Simulation summary

* HfPtS₄ (#10): PBE+D3(BJ) hole mass (harmonic mean over directions) 0.575 m_e, shear modulus (Hill average) 25.67 GPa, Young's modulus (Hill average) 63.90 GPa, Poisson's ratio (Hill average) 0.245
* MoReTe₄ (#187): SevenNet-l3i5 (machine-learned potential) (remark: doubtful: it includes the strain energy of another functional's geometry) energy of formation -0.1 eV/atom
* KCuO (I4/mmm): SevenNet-0+D3(BJ) (machine-learned potential) volume 19 Å³/atom; vs measured: volume 19.82 Å³/atom (diffraction)
* Hf3Ta (Pmm2): DFT (PBEsol) theoretical band gap 0.0 eV